Computed values

Pt4Au3 (#160), +2% uniaxial strain along [0001]
functional: EAM (force field)
volume: 16.9 Å³/atom

ZrTiGe2 (P4/mmm)
functional: PET-OMAD-S (machine-learned potential)
volume: 18.4 Å³/atom

MgZn2S2Se (#156), +1.5% biaxial strain in the (0001) plane
functional: PBE
volume: 22.7 Å³/atom

PbVO3 (P4mm), +0.75% biaxial strain in the (001) plane
functional: PBEsol
volume: 13.2 Å³/atom
experimental value: unstrained PbVO3 (P4mm): volume 13.49 Å³/atom (293 K, diffraction)

La3YO6 (#8)
functional: LDA
volume: 14.9 Å³/atom

CaMnSb2 (I4/mmm)
functional: PBE
remark: not the ground state
volume: 25.2 Å³/atom

BiSbTe3 (Cm)
functional: PET-OMat-S+D3(BJ) (machine-learned potential)
volume: 33.0 Å³/atom

Ti (Fm-3m)
functional: PBE
volume: 17.3 Å³/atom
experimental value: Ti (P63/mmc): volume 17.66 Å³/atom (diffraction)

InCrO3 (#33), no spin
functional: PBE
volume: 10.5 Å³/atom

In2Ga3Al3N8 (#6)
functional: PBEsol
volume: 12.0 Å³/atom

full-Heusler VMn2Si
functional: PBEsol
volume: 11.0 Å³/atom

Mn2CuZn (#123)
functional: PBE
remark: not the ground state
volume: 13.4 Å³/atom

SnReS2Se2 (#156)
functional: rev-vdW-DF2
volume: 22.0 Å³/atom

YScAlN3 (#156)
functional: r2SCAN
volume: 11.4 Å³/atom

In3GaSb2P2 (#35), at 1 GPa
functional: PET-OMAD-S (machine-learned potential)
volume: 27.7 Å³/atom

rocksalt aluminium arsenide
functional: GFN1-xTB (tight binding)
volume: 16.6 Å³/atom
experimental value: AlAs (F-43m): volume 22.67 Å³/atom (diffraction)

anhydrous calcium sulfate (CaSO4) (#216), -1% uniaxial strain along [111]
functional: PBE
volume: 25.8 Å³/atom
experimental value: unstrained CaSO4 (Cmcm): volume 12.73 Å³/atom (diffraction)

TiO2 (P3221)
functional: PBE
volume: 20.1 Å³/atom
experimental value: TiO2 (P42/mnm): volume 10.39 Å³/atom (diffraction)

InGa3Se4 (#156)
functional: PET-OMat-S+D3(BJ) (machine-learned potential)
volume: 25.6 Å³/atom

NiAs-type titanium monosulphide
functional: r2SCAN
volume: 14.8 Å³/atom
experimental value: volume 15.18 Å³/atom (diffraction)

RuPdNi2Ge4 (#6), +2.25% biaxial strain in the (100) plane
functional: PBE
volume: 15.1 Å³/atom

calcium dichloride (CaCl2) (#225)
functional: AM05
volume: 24.8 Å³/atom
experimental value: CaCl2 (Pnnm): volume 28.09 Å³/atom (diffraction)

Gd3CeO4 (#38), at 15 GPa
functional: MACE-MPA-0 (machine-learned potential)
volume: 17.0 Å³/atom

NiAs-type molybdenum mononitride
functional: PET-OMAD-S (machine-learned potential)
volume: 9.8 Å³/atom
experimental value: MoN (P63mc): volume 10.01 Å³/atom (diffraction)

HoCo2As2 (#129)
functional: PBE
volume: 15.6 Å³/atom

Cu2InGaO4 (C2/m), at 5 GPa
functional: MACE-MPA-0 (machine-learned potential)
volume: 12.4 Å³/atom

CdZnSe2 (#156)
functional: PBE
volume: 26.6 Å³/atom

hafnium titanate (HfTiO4) (#164)
functional: MACE-MPA-0 (machine-learned potential)
volume: 27.7 Å³/atom

ZrTiCo2Sb2 (#115)
functional: LDA
volume: 17.0 Å³/atom

indium metal (In) (#166)
functional: LDA
volume: 25.1 Å³/atom
experimental value: In (I4/mmm): volume 26.14 Å³/atom (diffraction)

Ga3NO3 (P63/m), +1.2% biaxial strain in the (10-10) plane
functional: PET-MAD-S 1.6 (machine-learned potential)
volume: 13.2 Å³/atom

ZrTiSi2 (#47), at 8 GPa
functional: r2SCAN
volume: 15.3 Å³/atom